When NaBiO2 [C2/c] is calculated with PBE, the V/N is 16.1 A^3/atom. Measurements on NaBiO2 (C2/c) find a volume of 15.60 Å³/atom (diffraction). We ran r2SCAN on PdAu2Bi3 [P6322] and found that its V/N is 24.6 A^3/atom.